r²SCAN+rVV10 predicts that InMgCuTe3 (C222) has a formation energy of -0.5 eV per atom. r²SCAN predicts that GeSiO4 (Cmmm) has a formation energy of -2.3 eV per atom. r²SCAN predicts that V2YK3O8 (P-3m1) has a formation energy of -2.8 eV per atom. r²SCAN+rVV10 predicts that RhCa3Sb2 (Pnma) has a formation energy of -1.0 eV per atom. r²SCAN predicts that VSi15(CN2)8N16 (P1) has a formation energy of -0.7 eV per atom. HSE06+D3 predicts that Ga2InAu3Se6 (I-4) has a formation energy of -0.3 eV per atom. r²SCAN+rVV10 gives alpha′-gallium(III) sulfide (Cc) a formation energy of -0.8 eV per atom. Experiment gives Ga2S3 (Cc) a formation enthalpy of -516 kJ/mol (298 K, thermochemical tables). r²SCAN gives SmP3O9 (samarium metaphosphate) (C222_1) a formation energy of -2.7 eV per atom. r²SCAN gives NiCo2 (I4/mmm) a formation energy of 0.0 eV per atom. PBE0 gives Ca2La3Ag3MgF18 (P1) (no spin) a formation energy of -3.5 eV per atom. HSEsol predicts that NiTi4V7O28 (R3) has a formation energy of -2.5 eV per atom. r²SCAN predicts that Na2HPO3·5H2O (Pmn21) has a formation energy of -1.4 eV per atom. Experiment gives it a formation enthalpy of -684.2 kcal/mol for Na2HPO3(H2O)5 (298 K). r²SCAN predicts that Al7Ti6 (R-3m) has a formation energy of -0.4 eV per atom. r²SCAN predicts that Sc2CS (R-3m) has a formation energy of -1.6 eV per atom. r²SCAN gives zeta′-GaAg2 a formation energy of 0.0 eV per atom. r²SCAN gives Hf5Ge3 (I4/mcm) a formation energy of -0.7 eV per atom. r²SCAN gives Al6Cr (Cmcm) a formation energy of 0.0 eV per atom. r²SCAN predicts that Nb2TiZnO8 (Cm) has a formation energy of -2.8 eV per atom. r²SCAN+rVV10 predicts that RhBiTe (P2_13) has a formation energy of -0.4 eV per atom. r²SCAN+rVV10 gives Sn3SrSe4 (Pm) a formation energy of -0.9 eV per atom. vdW-DF-cx gives Hf8AsTe7Se32 (C2/m) a formation energy of -0.6 eV per atom. r²SCAN gives Pd6S (P-31c) a formation energy of -0.2 eV per atom. HSE predicts that Rb3SrNb4P8O32 (C2/m) has a formation energy of -2.6 eV per atom. r²SCAN gives HfTiCN (R3m) a formation energy of -1.5 eV per atom.